Calculated properties

| crystal | space group | case | functional | remark | top zone-centre optical mode [1/cm] | experimental value |
|---|---|---|---|---|---|---|
| ZrSn2GeO8 | I-4, no. 82 | - | PBEsol0 | without LO-TO splitting | 783 | - |
| WAl | Cmcm, no. 63 | - | r2SCAN | without LO-TO splitting | 420 | - |
| KAlSbH | R3m, no. 160 | -2% biaxial strain in the (0001) plane | r2SCAN | without LO-TO splitting | 1604 | - |
| Sc3NiCu2 | Cmmm, no. 65 | at 2 GPa | CHGNet 0.3.0 (machine-learned potential) | without LO-TO splitting | 160 | - |
| Mo2CuAl | P4/mmm | on the lattice of Ti2CuAl | PBEsol | without LO-TO splitting | 353 | - |
| ordered Ge0.8Sn0.2 | R3m, no. 160 | - | r2SCAN | without LO-TO splitting | 279 | - |
| RbNa2H2F | I4/mmm, no. 139 | - | SevenNet-l3i5 (machine-learned potential) | without LO-TO splitting | 1009 | - |
| SrIr3B2 | P6/mmm, no. 191 | - | PBEsol | without LO-TO splitting | 644 | - |
| CoB2 (cobalt diboride) | P6_3/mmc, no. 194 | - | r2SCAN | without LO-TO splitting | 699 | - |
| Hg4Zn2S3Se3 | P3m1 | -0.75% biaxial strain in the (0001) plane | PBEsol | without LO-TO splitting | 317 | - |
| Au4SnSiBi4 | Pm | +1.5% biaxial strain in the (001) plane | r2SCAN | without LO-TO splitting | 304 | - |
| PdPtSi | F-43m, no. 216 | - | r2SCAN | without LO-TO splitting | 325 | - |
| Rb2TeBr4I2 | I4/m, no. 87 | - | PET-OMat-S (machine-learned potential) | without LO-TO splitting | 175 | - |
| pyrochlore Lu2Hf2O7 | Fd-3m | - | PBEsol | without LO-TO splitting | 795 | - |
| Ta2W3Mn | R-3m, no. 166 | - | PBEsol | without LO-TO splitting | 334 | - |
| SiC (silicon carbide) | Imm2, no. 44 | at 15 GPa | r2SCAN | without LO-TO splitting | 966 | SiC (3-layer polytype, F-43m) at ambient pressure: highest zone-centre phonon = 795 cm⁻¹ (Raman) |
| CaAsN | P2_1/m, no. 11 | - | PBEsol | without LO-TO splitting | 740 | - |
| Mo2Ni | I4/mcm, no. 140 | on the lattice of Ta2Ni | HSE06 | without LO-TO splitting | 291 | - |
| N | P63/mmc | +1.5% uniaxial strain along [11-20] | r2SCAN+D3(BJ) | without LO-TO splitting | 2498 | unstrained N2 (Pa-3): highest zone-centre phonon = 2328 cm⁻¹ (Raman) |
| GeSi10C | P3m1, no. 156 | - | LDA | without LO-TO splitting | 743 | - |
| paramontroseite vanadium dioxide | Pnma, no. 62 | -2% biaxial strain in the (001) plane | PBEsol | without LO-TO splitting | 658 | unstrained VO2 (low-temperature phase, P21/c): highest zone-centre phonon = 710 cm⁻¹ (infrared-active, E perpendicular to a_m, infrared spectroscopy) |
| RhAs (rhodium monoarsenide) | P6_3/mmc, no. 194 | on the lattice of RhSb | r2SCAN | without LO-TO splitting | 162 | - |
| BaLaFeO4 | I4mm, no. 107 | - | PBEsol | doubtful; without LO-TO splitting | 613 | - |
| Ag2HgSiSe4 | I-42m | +6.75% shear strain between [110] and [001] | PET-MAD-S 1.6 (machine-learned potential) | without LO-TO splitting | 401 | - |
| Mo4S3Se3Te2 | P3m1 | - | r2SCAN+rVV10 | without LO-TO splitting | 381 | - |
| HfGeO4 (hafnium germanate) | I4_1/a, no. 88 | +2.4% biaxial strain in the (001) plane, other dimensions held | r2SCAN | without LO-TO splitting | 747 | - |
| stannite-type copper manganese tin sulfide | - | +1% biaxial strain in the (110) plane | r2SCAN | without LO-TO splitting | 337 | - |
| PbTa2O6 (lead metatantalate) | C2/m, no. 12 | - | PBEsol | without LO-TO splitting | 820 | - |
| ScTaB2 | Amm2, no. 38 | - | SevenNet-l3i5 (machine-learned potential) | without LO-TO splitting | 579 | - |
| TaCo2In | Fm-3m | - | HSE06 | without LO-TO splitting | 213 | - |
| TaVSn2 | I4mm, no. 107 | at 3 GPa | r2SCAN | without LO-TO splitting | 230 | - |
| FeCuN | P4/nmm, no. 129 | at 8 GPa | r2SCAN | without LO-TO splitting | 555 | - |